* cubic perovskite lead metastannate: GW (G₀W₀@PBE) calculated smallest direct gap 4.256 eV [lab value: PbSnO3 (Fd-3m): band gap = 2.8 eV (powder, UV-vis diffuse reflectance)]
* rhombohedral MgZnSi2O6 (space group #146), external pressure of 6 GPa: GLLB-SC calculated smallest direct gap 7.955 eV
* monoclinic La4YLuO9 (space group #8): PBE calculated smallest direct gap 4.017 eV
* Pb2ZrSnO6 (space group Cm), +2.4% biaxial strain in the (001) plane, other dimensions held: HSE06@PBE calculated smallest direct gap 3.593 eV